Calculated properties

At the DFT (r2SCAN) level, YMgPt (P-62m, No. 189) shows an energy of formation of -1.01 eV/atom. At the DFT (r2SCAN) level, Sr₂GeTcO₆ (P2₁/c, No. 14) shows a volume of 11.7 Å³/atom. At the r2SCAN+rVV10 level, K₃BiCl₆ (P4₂/m, No. 84) shows an energy of formation of -1.90 eV/atom. According to r2SCAN+U, KMn₄NCl₆ (Pm, No. 6) has a computed band gap of 3.21 eV. At the rev-vdW-DF2 level, TlPO₂F₂ (P2₁/m, No. 11) shows a volume of 17.7 Å³/atom. At the DFT-PBEsol level, RbSnF₃ (P31c, No. 159) shows a volume of 24.6 Å³/atom. When RbSnF3 (P21/c) is measured, the volume is 20.64 Å³/atom (296 K, diffraction). According to r2SCAN+U, MnI₂ (I-42d, No. 122) has a net moment of 0.00 μB/atom. According to hybrid DFT (HSE06), BaCuSb (P63/mmc) has an energy of formation of -0.88 eV/atom. According to DFT-PBEsol, Li₂WO₄-IV (C2/c, No. 15) has an energy of formation of -2.27 eV/atom. Experimentally, Li2WO4 (trigonal, R-3) has a formation enthalpy of -1604 kJ/mol. According to DFT-PBE, Ruddlesden-Popper Sr₃Cr₂O₇ (I4/mmm, No. 139) has an energy of formation of -2.47 eV/atom. According to DFT (r2SCAN), CsGd₂F₇ (Cmmm, No. 65) has a density of 5.17 g/cm³ and a cohesive energy of 5.60 eV/atom. According to DFT (r2SCAN), TlLu₃Sc₄O₁₂ (Pm, No. 6) has an energy of formation of -3.43 eV/atom. At the DFT (r2SCAN) level, K₂CuP (Cmcm, No. 63) shows a density of 2.76 g/cm³, an energy above competing phases of -28 meV/atom and a cohesive energy of 2.68 eV/atom. According to r2SCAN+U, VMoF6 (P312) has a computed least direct gap of 1.47 eV. According to DFT (r2SCAN), TlPdNb₂O₈ (P-1, No. 2) has an energy of formation of -1.88 eV/atom. According to DFT (r2SCAN), Lu₂Mn₃Fe (R-3m, No. 166) has a volume of 17.9 Å³/atom. At the HSEsol level, CsSn₂Br₅ (I4/mcm, No. 140) shows a volume of 33.8 Å³/atom. In the lab, it shows a volume of 34.36 Å³/atom (diffraction). According to r2SCAN+rVV10, Li₂Hg₃S₄ (P-1, No. 2) has an energy of formation of -0.64 eV/atom. According to DFT (r2SCAN), LaAuGe (P-6m2, No. 187) (no spin) has a volume of 24.1 Å³/atom. Experimentally, LaAuGe (P63mc) has a volume of 23.45 Å³/atom (diffraction). According to DFT (r2SCAN), Li₅AlO₄ (P222₁, No. 17) has a computed least direct gap of 5.70 eV. According to r2SCANh, GaTaO₄ (Pnc2, No. 30) has a net moment of 0.00 μB/atom. According to DFT-PBE, GdIr₄Sn₂ (I4/mcm, No. 140) has an energy of formation of -0.26 eV/atom. At the DFT-PBE level, UCoAs₂ (P4/nmm, No. 129) shows a net moment of 0.00 μB/atom. In experiments on it, the net moment is 0.45 μB/atom (roughly). At the DFT-PBEsol level, Pa3Os2RhP3 (P3m1) shows an energy of formation of -1.01 eV/atom.